## linnaeite (Co3S4)
GGA-PBEsol results
atomic volume: 13.7 Å³/atom
experimental value: volume 14.84 Å³/atom (diffraction)

## 2D layered perovskite Cs3Sb2I9
GGA-PBEsol results
atomic volume: 44.4 Å³/atom
experimental value: volume 45.73 Å³/atom (diffraction)